DFT results

Crystal, Space group, Method, Result, observed
RbC3O3N7, Pca21, DFT-r2SCAN, density of states effective mass for electrons 8.2 m₀; NC (300 K) 5.9e+20 cm⁻³; E_CB2 − E_CB1 0.00 eV; hole effective mass mp* 11 m₀; hole density-of-states effective mass 9.9 m₀; effective density of states at the valence band edge at 300 K 7.8e+20 cm⁻³, -
Mg7In6, R-3m, DFT-r2SCAN, reflectance at 450 nm 88 %; reflectance at 550 nm 88 %; reflectance at 633 nm 88 %; reflectance at 650 nm 88 %, -
KSb3O5, P2_1/c, DFT-r2SCAN, volume 19.1 Å^3/atom, volume 18.39 Å³/atom (diffraction)
Sr2P3, P2_1/c, r2SCAN+rVV10, energy spacing of the two uppermost valence bands 0.00 eV, -
CaLuF5, C2/c, DFT-r2SCAN, E_above_hull 29 meV atom⁻¹; E_coh 5.84 eV atom⁻¹; density 6.01 g/cm^3, -
C2H6O6S2Zn, Cc, r2SCAN+rVV10, elastic constant C11 42.4 GPa; elastic constant C12 5.5 GPa; elastic constant C13 6.7 GPa; elastic constant C22 44.3 GPa; elastic constant C23 14.0 GPa; elastic constant C33 29.0 GPa, -
ScRu2GaC, Cmcm, DFT-r2SCAN, Vzz(Sc) -1.62 ×10²¹ V/m²; EFG asymmetry parameter η at the Sc site 0.18; absolute value of the nuclear quadrupole coupling constant of scandium 8.64 MHz; highest NQR transition frequency for Sc 1.85 MHz; Vzz(Ru) -6.22 ×10²¹ V/m²; EFG asymmetry parameter η at the Ru site 0.53, -
Rb2LiUSe4, P2/m, r2SCAN+rVV10 shifted to the HSE06 gap, long-wavelength refractive index 2.36; high-frequency dielectric constant 5.55; n(589 nm) 2.64; long-wavelength birefringence 0.308; birefringence at 589 nm 0.453; threshold energy for direct absorption of 1 per micrometer 1.82 eV, -
WPd12Al3, P4/mmm, DFT-r2SCAN, volume 14.6 Å^3/atom, -
BaSn(OH)6, P21/c, DFT-HSE06, computed smallest valence-to-conduction band separation at the same k-point 5.69 eV; computed fundamental gap including spin–orbit effects 5.64 eV; computed SOC-corrected minimum direct gap 5.68 eV, -
ZnSnF4, P-1, DFT-r2SCAN, bulk modulus K 36 GPa, -
La2Ru, Pnma, DFT-r2SCAN, Fermi-level DOS projected onto La 5d orbitals (per eV per La atom) 0.42; Fermi-level DOS projected onto La 4f orbitals (per eV per La atom) 0.032; Fermi-level DOS projected onto Ru 4d orbitals (per eV per Ru atom) 0.13, -